Calculated properties

compound & space group & case & theory & remark & result & experiment \\
\hline
MoSe₂ & - & sheet & HSE06@PBE & - & conduction band minimum below the vacuum level 3.4 eV & - \\
Zn₂MgS₂Se & P3m1 & (0001) biaxial strain, ε = +3% & PET-OMAD-S+D3(BJ) (machine-learned potential) & - & ΔE vs. the undeformed cell 14.41 meV/atom; average of the two in-plane principal stresses (tension taken as positive) 3.602 GPa & - \\
InNiCo₂ & I4/mmm & (001) biaxial strain, ε = -1.2% & rVV10 & - & DOS near EF (about ±0.2 eV) 1.331 states/eV per atom; average band velocity magnitude at EF 2.256 10⁵ m/s; DOS spin polarization near EF -72.95 %; maximum local spin moment 1.473 μB; ΔE vs. the undeformed cell 2.210 meV/atom; average of the two in-plane principal stresses (tension taken as positive) -2.256 GPa & - \\
KLiTaNbO6 & R3 & - & PBE0@PBE & - & theoretical band gap 5.2 eV & - \\
NbTaK₂O₆ & P4/mmm & -1.2% uniaxial deformation along [001] & PET-OMat-S (machine-learned potential) & - & lowest Γ-point phonon frequency excluding acoustic modes (imaginary reported as negative) -185.8 cm-1 & - \\
GaBAs₂ & P-6m2 & - & rVV10 & - & heat of formation 0.7 eV per atom & - \\
SnGeSi₂O₈ & Imm2 & (010) biaxial strain, ε = -2% & DFT (PBEsol) & - & directionally averaged hole effective mass (harmonic mean) 1.330 m_e; average of the two in-plane principal stresses (tension taken as positive) -15.54 GPa & - \\
FePt & R-3m & - & PET-OMat-S (machine-learned potential) & - & average volume per atom 14 Å³ per atom & FePt (P4/mmm): volume 13.80 Å³/atom (diffraction) \\
Si₃Ge₂Sn & P3m1 & +1% uniaxial deformation along [1-100] & GFN1-xTB (tight binding) & - & average volume per atom 24 Å³ per atom & - \\
LaB₆ & Pm-3m & (001) biaxial strain, ε = +3% & PET-OMat-S (machine-learned potential) & - & average volume per atom 11 Å³ per atom & unstrained LaB6 (Pm-3m): volume 10.26 Å³/atom (diffraction) \\
ordered Hf₀.₇₅Zr₀.₂₅O₂ & P-4m2 & (100) biaxial strain, ε = +1.6% & PET-MAD-S 1.6 (machine-learned potential) & - & average volume per atom 11 Å³ per atom & - \\
Cu₂MnF₆ & P2₁/c & - & PBE+U & - & unit cell dimension a 4.761 Å; length of lattice vector b 4.762 Å; length of lattice vector c 10.69 Å; lattice angle β of the conventional cell 111.5 degrees & - \\
ordered GeS₀.₁₂₅Se₀.₈₇₅ & Pm & (001) biaxial strain, ε = +1.5% & rev-vdW-DF2 & - & directionally averaged hole effective mass (harmonic mean) 0.456 m_e; ΔE vs. the undeformed cell 2.856 meV/atom; average of the two in-plane principal stresses (tension taken as positive) 1.326 GPa & - \\
Sn₂ZrPb₃O₉ & Cmm2 & - & DFT (PBE) & - & heat of formation -1.7 eV per atom & - \\
elpasolite Cs2LiLaCl6 & Fm-3m & at 1 GPa & PET-OMat-S (machine-learned potential) & without LO-TO splitting & highest phonon wavenumber at q = 0 (without LO–TO splitting) 277 cm-1 & - \\
Ga₂AsBi & P-4m2 & (110) biaxial strain, ε = -2.25% & DFT (PBE) & - & lowest Γ-point phonon frequency excluding acoustic modes (imaginary reported as negative) 41.43 cm-1 & - \\